Task: estimate the TM result for tetragonal GaPt2Sc (space group #123).
Answer: ΔHf -0.92 eV atom⁻¹

Task: estimate the GGA-PBEsol result for RbNaZnS2 (space group C2/c) (+1.8% shear strain between [010] and [100]).
Answer: energy relative to the unstrained structure 0.338 meV per atom and shearing stress 0.240 GPa

Task: estimate the r²SCAN result for W2Al2S5O3 (space group Imm2).
Answer: cell volume per atom 15.4 A^3/atom

Task: estimate the HSE result for TiTe3 (space group P4/mmm).
Answer: cell volume per atom 28.6 A^3/atom

Task: estimate the r²SCAN result for tetragonal Al3Ni2Cu (space group #123).
Answer: calculated band gap Eg 0.00 eV

Q: What does HSE give for Cd2HgZnSe3S (space group Pmm2) (+1.2% biaxial strain in the (001) plane) (remark: without LO-TO splitting)?
A: The ω_max(Γ) is 264 cm-1.

Q: What does WC give for rhombohedral GaLuSe2 (space group #166)?
A: The ΘD (elastic) is 238.6 K.

Q: What does PBEsol on HSE06 bands with spin–orbit coupling give for zinc-blende boron monoarsenide (+1.6% strain applied along the [110] axis)?
A: The one-third of the trace of the electron mobility tensor at 300 K is 1696 cm2/V·s, the μe along the stress axis at 300 K is 2729 cm2/V·s, the average electron mobility perpendicular to the stress at 300 K is 1179 cm2/V·s, the μh (300 K, directional average) is 4507 cm2/V·s, the hole mobility parallel to the applied stress at 300 K is 3748 cm2/V·s and the mean transverse hole mobility μh (⊥ loading axis, T = 300 K) is 4887 cm2/V·s.

Q: What does GGA-PBEsol give for orthorhombic Fe5Ge (space group #65) (remark: doubtful: it relaxed to a cell whose proportions differ from the given one's by over 8%)?
A: The bulk modulus B is 186 GPa.

Q: What does SevenNet-l3i5 (machine-learned potential) give for La2AgZn3 (space group Cm)?
A: The isotropic shear modulus μ (Hill approximation) is 14.22 GPa, the Hill-averaged Young's modulus is 38.93 GPa, the ν_VRH is 0.369, the isotropic aggregate VP is 3.154 km s⁻¹, the shear sound speed (polycrystalline) is 1.438 km s⁻¹ and the ΘD (elastic) is 168.7 K.

Experimentally, ZrS3 (P21/m) has a band gap of 2.0 eV (roughly, at an unstated temperature).
Task: estimate the r²SCAN+D3(BJ) result for monoclinic zirconium trisulphide (space group #11).
Answer: calculated band gap Eg 1.45 eV

Q: What does HISS give for cubic RhAsSe (space group #198)?
A: The cell volume per atom is 17.3 A^3/atom.

Task: estimate the HISS result for SnGe3SeTe3 (space group Pm) (-1.5% biaxial strain in the (001) plane, other dimensions held).
Answer: calculated smallest valence-to-conduction band gap at the same k-point 0.874 eV

Task: estimate the GGA-PBEsol result for tetragonal GaPdRuTi (space group #119).
Answer: bulk modulus B 208 GPa

Task: estimate the HSE result for orthorhombic AlCuW (space group #69).
Answer: cell volume per atom 14.3 A^3/atom

Task: estimate the r²SCAN0+SOC result for CaBi2SnO6 (space group R3).
Answer: calculated band gap Eg 4.62 eV

Q: What does r²SCAN give for ZrTaSi2 (space group P21/m)?
A: The avg. NN distance at the Ta site (7 neighbors) is 2.693 Å.

Q: What does r²SCAN+D3(BJ) give for Sb8Te5S7 (space group Pm)?
A: The effective mass of electrons is 0.28 m_e.

Task: estimate the TM result for monoclinic BiTaO5 (space group #15) (at the lattice parameters of VBiO5).
Answer: calculated band gap Eg 1.30 eV

Q: What does MACE-MPA-0 (machine-learned potential) give for tetragonal ScBaSiF (space group #129) ((100) biaxial strain, ε = +1.5%) (remark: without LO-TO splitting)?
A: The ω_max(Γ) is 287 cm-1.

Q: What does SevenNet-l3i5 (machine-learned potential) give for monoclinic PbCaBa2Te4 (space group #10)?
A: The isotropic shear modulus μ (Hill approximation) is 15.48 GPa, the Hill-averaged Young's modulus is 39.66 GPa, the ν_VRH is 0.281, the isotropic aggregate VP is 3.044 km s⁻¹, the shear sound speed (polycrystalline) is 1.679 km s⁻¹ and the ΘD (elastic) is 164.2 K.

Task: estimate the WC result for monoclinic Zn2Mg2STe3 (space group #6) (remark: doubtful: it includes the strain energy of another functional's geometry).
Answer: ΔHf -0.64 eV atom⁻¹

Q: What does r²SCAN give for orthorhombic GaSc2N3 (space group #71)?
A: The cell volume per atom is 10.9 A^3/atom.

Task: estimate the r²SCAN+rVV10 result for orthorhombic Al4CuTi (space group #38).
Answer: mean density of states in a window of roughly ±0.2 eV centred on EF 0.312 states/eV per atom, Drude plasma energy ħω_p averaged over directions 4.069 eV and direction-averaged ρλ 18.57 10⁻¹⁶ Ω m²

Task: estimate the PET-OMat-S (machine-learned potential) result for CaCrMnP2 (space group I-4m2).
Answer: minimum optical phonon frequency ω_min at the Γ point (imaginary modes negative) 172.8 cm-1

Q: What does r²SCAN give for In2GaAl3As6 (space group P-4m2)?
A: The cell volume per atom is 24.6 A^3/atom.

Q: What does HISS give for rhombohedral Sc2GeSe (space group #166) (+2.25% shear, axes [0001] and [1-100])?
A: The mean density of states in a window of roughly ±0.2 eV centred on EF is 0.093 states/eV per atom, the energy relative to the unstrained structure is 2.111 meV per atom and the shearing stress is 1.450 GPa.

Task: estimate the r²SCAN result for orthorhombic Ir2RuVO8 (space group #71).
Answer: cell volume per atom 10.4 A^3/atom

Task: estimate the r²SCAN+rVV10 result for monoclinic Mo2SnS5Se (space group #8) ((001) biaxial strain, ε = -3%) (remark: without LO-TO splitting).
Answer: ω_max(Γ) 464 cm-1

Q: What does GGA-PBEsol give for orthorhombic Al4V4Nb3Ta (space group #25) ((001) biaxial strain, ε = -0.5%)?
A: The mean density of states in a window of roughly ±0.4 eV centred on EF is 0.862 states/eV per atom, the energy relative to the unstrained structure is 0.659 meV per atom and the ⟨σ∥⟩ (tension positive) is -1.504 GPa.

Q: What does GGA-PBEsol give for monoclinic W4Zn3CdO16 (space group #3)?
A: The ΔHf is -1.96 eV atom⁻¹.

Task: estimate the MS2 result for trigonal silver hexafluorotitanate (space group #162).
Answer: cell volume per atom 14.5 A^3/atom